r²SCANh, of the electrons alone, at long wavelengths gives Zn(N3)2 in C2 a birefringence Δn of 0.397 and a refractive index of 1.680.
HSE06, on the structure from r²SCAN+U, of the electrons alone, at long wavelengths gives orthorhombic Rb<sub>2</sub>VO<sub>3</sub> in Cmcm a birefringence Δn of 0.179 and a refractive index of 1.794.
r²SCANh, of the electrons alone, at long wavelengths gives cubic Ba<sub>2</sub>ZnTeO<sub>6</sub> in Fm-3m a birefringence Δn of 0.000 and a refractive index of 2.006.
r²SCANh, of the electrons alone, at long wavelengths gives monoclinic Mg<sub>2</sub>Sn<sub>2</sub>AsP<sub>3</sub> in C2 a birefringence Δn of 0.097 and a refractive index of 2.831.
r²SCANh, of the electrons alone, at long wavelengths predicts that aluminate sodalite Ca<sub>4</sub>Al<sub>6</sub>O<sub>12</sub>Te has a birefringence Δn of 0.000 and a refractive index of 1.676.
HSE06+D3, of the electrons alone, at long wavelengths predicts that CuPt-ordered InGaP2 in R3m has a birefringence Δn of 0.014 and a refractive index of 2.988.
r²SCAN, of the electrons alone, at long wavelengths gives orthorhombic Sm<sub>3</sub>GaS<sub>6</sub> in Cmc2<sub>1</sub> a birefringence Δn of 0.057 and a refractive index of 2.449.
HSE06, on the structure from r²SCAN+U, of the electrons alone, at long wavelengths predicts that rhombohedral La<sub>3</sub>MoO<sub>6</sub> in R-3 has a birefringence Δn of 0.040 and a refractive index of 2.040.
r²SCAN, of the electrons alone, at long wavelengths predicts that orthorhombic Zn<sub>2</sub>VN<sub>3</sub> in Cmc2<sub>1</sub> has a birefringence Δn of 0.135 and a refractive index of 2.842.
r²SCANh, of the electrons alone, at long wavelengths gives orthorhombic Li<sub>3</sub>SbSe<sub>4</sub> in Pmn2<sub>1</sub> a birefringence Δn of 0.045 and a refractive index of 2.152.
r²SCANh, of the electrons alone, at long wavelengths gives Sr2Bi2O5 in P21/m a birefringence Δn of 0.148 and a refractive index of 1.986.
r²SCAN, of the electrons alone, at long wavelengths gives orthorhombic MgGeN2 in Pna21 a birefringence Δn of 0.044 and a refractive index of 2.154.
r²SCAN, of the electrons alone, at long wavelengths gives ZnSnN2 in P3m1 a birefringence Δn of 0.149 and a refractive index of 2.750.
r²SCAN0, of the electrons alone, at long wavelengths gives PKU-5 (Al4B6O15) a birefringence Δn of 0.055 and a refractive index of 1.576.
HSE06, of the electrons alone, at long wavelengths predicts that monoclinic Lu<sub>2</sub>MoO<sub>6</sub> in C2/c has a birefringence Δn of 0.073 and a refractive index of 2.038.
r²SCAN0, of the electrons alone, at long wavelengths gives Bi2Al4O9 in Pbam a birefringence Δn of 0.076 and a refractive index of 1.908.
HSE06, of the electrons alone, at long wavelengths gives B-diniobium pentoxide a birefringence Δn of 0.245 and a refractive index of 2.254. Experiment gives Nb2O5 (C2/c) a refractive index of 2.64 (B, at 632.8 nm).
r²SCANh, of the electrons alone, at long wavelengths predicts that monoclinic Li<sub>2</sub>Ba<sub>6</sub>Ti<sub>16</sub>O<sub>39</sub> in C2/m has a birefringence Δn of 0.125 and a refractive index of 2.147.
r²SCANh, of the electrons alone, at long wavelengths predicts that triclinic LiPbP<sub>3</sub>O<sub>9</sub> in P-1 has a birefringence Δn of 0.029 and a refractive index of 1.678.
HSEsol, of the electrons alone, at long wavelengths predicts that trigonal Cd<sub>2</sub>SeS in P3m1 has a birefringence Δn of 0.014 and a refractive index of 2.382. As measured, Cd2SeS (alloy, P63mc) has a refractive index of 2.35 (film, transmission).
r²SCAN, of the electrons alone, at long wavelengths predicts that cubic NbCoSn in F-43m has a birefringence Δn of 0.000 and a refractive index of 4.686.
r²SCAN, of the electrons alone, at long wavelengths gives Cs3Tl(SO4)2 in P-3m1 a birefringence Δn of 0.011 and a refractive index of 1.639.
r²SCAN, of the electrons alone, at long wavelengths predicts that orthorhombic Pb<sub>3</sub>CrO<sub>6</sub> in Cmc2<sub>1</sub> has a birefringence Δn of 0.156 and a refractive index of 2.304.
r²SCAN, of the electrons alone, at long wavelengths predicts that NaSbS2 in C2/m has a birefringence Δn of 3.450 and a refractive index of 4.125.